Simulation summary

L12 YbIn3 was studied in B3LYP, where its formation energy equals -0.32 eV/atom.
Within LDA, orpiment (arsenic trisulfide) is found to have a formation energy of -0.14 eV/atom. As measured, As2S3 (P21/c) has a formation enthalpy of -88.7 kJ/mol (orpiment, single crystal, 298 K).
Within HSE06+D3, Hf5 Sn3 (P6_3/mcm) is found to have a formation energy of -0.58 eV/atom.
Within r²SCAN+D4, Ba1 Na1 O9 P3 (P2_12_12_1) is found to have a formation energy of -2.66 eV/atom.
Cs3Sb2Br9 (P-3m1) was studied in revPBE+D3, where its formation energy equals -1.22 eV/atom.
Within r²SCAN+D4, scheelite-type zirconium germanate is found to have a formation energy of -2.86 eV/atom.
Within r2SCAN, Ag2 Y1 (I4/mmm) is found to have a formation energy of -0.32 eV/atom. Experimentally, it has a formation enthalpy of -79.8 kJ/mol (high-temperature direct synthesis calorimetry).
tetragonal thallium indium ditelluride (I4/mcm) was studied in PBE, where its formation energy equals -0.37 eV/atom.
Within BLYP, B1 gadolinium nitride is found to have a formation energy of -1.57 eV/atom. In the lab, GdN (Fm-3m) shows a formation enthalpy of -331 kJ/mol (rock salt).
TmIn3 (Pm-3m) was studied in RPBE, where its formation energy equals -0.33 eV/atom.
Within B3LYP, cubic Laves phase ytterbium dialuminide is found to have a formation energy of -0.41 eV/atom.
Within r²SCAN+D3, B2 ScCu (Pm-3m) is found to have a formation energy of -0.27 eV/atom.
sillenite bismuth silicon oxide was studied in LDA, where its formation energy equals -1.63 eV/atom.
Within AM05, GdPd (Cmcm) is found to have a formation energy of -0.82 eV/atom. Experiment gives it a formation enthalpy of -165 kJ/mol (298 K, high temperature calorimetry).
monoclinic TaNi3 was studied in r²SCAN0, where its formation energy equals -0.20 eV/atom.
Within vdW-DF3-opt2, Al3 Pd2 Sm1 (P6/mmm) is found to have a formation energy of -0.86 eV/atom.
γ′-trinickel aluminide was studied in BEEF-vdW, with its ensemble's spread, where its formation energy equals -0.42 eV/atom. As measured, it has a formation enthalpy of -0.397 eV/atom (298 K, Knudsen effusion mass spectrometry).
double perovskite cesium sodium bismuth chloride was studied in RPBE, where its formation energy equals -1.61 eV/atom.
Within rev-vdW-DF2, Mn2ZnAs2 (P-3m1) is found to have a formation energy of 0.04 eV/atom.
Within B3LYP, lawrencite (ferrous chloride) is found to have a formation energy of -1.28 eV/atom. In the lab, it shows a formation enthalpy of -82.1 kcal/mol (298 K).
Within r²SCAN+D4, B9 Ba1 Li1 O15 (R-3c) is found to have a formation energy of -2.72 eV/atom.
Within OFR2, chalcopyrite CuGaS2 (I-42d) is found to have a formation energy of -0.63 eV/atom.
alpha-MnAs (P63/mmc) was studied in revPBE+D3, where its formation energy equals -0.29 eV/atom. When MnAs (P63/mmc) is measured, the formation enthalpy is -59.9 kJ/mol (powder).
Within PET-OMATPES (a learned potential that was trained on r²SCAN), at its own relaxed structure and not DFT's, tetragonal barium molybdate is found to have a formation energy of -2.77 eV/atom. When it is measured, the formation enthalpy is -370 kcal/mol (298 K).